crystal  space group  case  method  result  lab value
ordered Hg₀.₅Cd₀.₅Se₀.₅Te₀.₅  R3m, #160  -  PBEsol  lattice constant a 4.100 Å; lattice constant c 20.46 Å; density 8.689 g/cm³; mean distance to the nearest neighbour 2.874 Å  -
HfSiC₂  P6₃mc, #186  -0.8% equibiaxial strain in (0001)  PBEsol  lattice constant a 3.315 Å; lattice constant c 10.81 Å; density 7.445 g/cm³; mean distance to the nearest neighbour 1.942 Å; shortest distance from Hf to its first shell of neighbours 2.071 Å; longest distance from Hf to its first shell of neighbours 2.228 Å  -
TaVS₅  Pmm2, #25  -  PBE+D3(BJ)  lattice constant a 4.221 Å; lattice constant b 4.708 Å; lattice constant c 8.384 Å; density 3.909 g/cm³; mean distance to the nearest neighbour 2.237 Å; shortest distance from Ta to its first shell of neighbours 2.342 Å  -
ordered TiSi₀.₅Ge₀.₅  Pmmm, #47  -  PBEsol  lattice constant a 3.631 Å; lattice constant b 3.771 Å; lattice constant c 4.346 Å; density 5.481 g/cm³; mean distance to the nearest neighbour 2.617 Å; shortest distance from Si to its first shell of neighbours 2.617 Å  -
MnNiP  P-62m, #189  -  PBEsol  lattice constant a 5.781 Å; lattice constant c 3.404 Å; density 7.311 g/cm³; mean distance to the nearest neighbour 2.233 Å  -
14H-SiC  P3m1  +0.8% uniaxial strain along [11-20]  PBEsol  lattice constant a 3.083 Å; lattice constant c 35.24 Å; density 3.198 g/cm³; mean distance to the nearest neighbour 1.887 Å; shortest distance from Si to its first shell of neighbours 1.886 Å; longest distance from Si to its first shell of neighbours 1.895 Å  unstrained SiC (6H, P63mc): density = 3.22 g/cm³ (ceramic, 298 K, hot-pressed SiC-N grade, minor sintering additives, about 0.6 wt% O); unstrained SiC (P3m1): a = 3.08, c = 35.277 Å (diffraction)
HfTa₅C₆  P-3m1, #164  -  PBEsol  lattice constant a 3.159 Å; lattice constant c 15.47 Å; density 14.34 g/cm³; mean distance to the nearest neighbour 2.227 Å; shortest distance from C to its first shell of neighbours 2.220 Å; longest distance from C to its first shell of neighbours 2.277 Å  -
Sc₂Nb₂AuCu  Cm, #8  +1.5% equibiaxial strain in (001)  PBEsol  lattice constant a 11.30 Å; lattice constant b 3.053 Å; lattice constant c 6.417 Å; density 8.284 g/cm³; mean distance to the nearest neighbour 2.726 Å; shortest distance from Au to its first shell of neighbours 2.771 Å  -
Ge3Si  P-6m2  -  PBE  lattice constant a 4.002 Å; lattice constant c 13.18 Å; density 4.467 g/cm³; mean distance to the nearest neighbour 2.439 Å  -
δ-AuSn  -  -  PBEsol  lattice constant a 4.336 Å; lattice constant c 5.540 Å; density 11.62 g/cm³; mean distance to the nearest neighbour 2.816 Å; shortest distance from Au to its first shell of neighbours 2.770 Å; longest distance from Au to its first shell of neighbours 2.861 Å  a = 4.322, c = 5.523 Å (NiAs type, 298 K), density = 11.74 g/cm³ (δ, NiAs type)
GaAl₂B₂N₅  Cm, #8  -  PBEsol  lattice constant a 14.96 Å; lattice constant b 2.873 Å; lattice constant c 4.183 Å; density 4.141 g/cm³; mean distance to the nearest neighbour 1.687 Å; β of the conventional cell 106.2 °  -
VMoS₂Se₂  P-6m2, #187  +2.4% equibiaxial strain in (0001)  PBE+D3(BJ)  lattice constant a 3.284 Å; lattice constant c 12.15 Å; density 5.401 g/cm³; mean distance to the nearest neighbour 2.455 Å; shortest distance from Se to its first shell of neighbours 2.479 Å; longest distance from Se to its first shell of neighbours 2.479 Å  -
ordered Sn₀.₅Ge₀.₅  R-3m, #166  -  PBE  lattice constant a 4.387 Å; lattice constant c 21.85 Å; density 5.236 g/cm³; mean distance to the nearest neighbour 2.661 Å  -
Fe₇Ru  P-6m2, #187  P = 16 GPa  r2SCAN  lattice constant a 4.881 Å; lattice constant c 3.846 Å; density 10.30 g/cm³; mean distance to the nearest neighbour 2.370 Å; shortest distance from Fe to its first shell of neighbours 2.350 Å; longest distance from Fe to its first shell of neighbours 2.531 Å  -
ordered Ba₀.₅Sr₀.₅TiO₃  Pm, #6  +2.4% equibiaxial strain in (001)  PBE  lattice constant a 4.138 Å; lattice constant b 4.054 Å; lattice constant c 7.843 Å; density 5.259 g/cm³; mean distance to the nearest neighbour 2.079 Å; shortest distance from Ba to its first shell of neighbours 2.820 Å  -
TiVMo2N4  P-6m2  -  PBEsol  lattice constant a 2.818 Å; lattice constant c 21.89 Å; density 7.650 g/cm³; mean distance to the nearest neighbour 2.112 Å; shortest distance from Ti to its first shell of neighbours 2.152 Å; longest distance from Ti to its first shell of neighbours 2.154 Å  -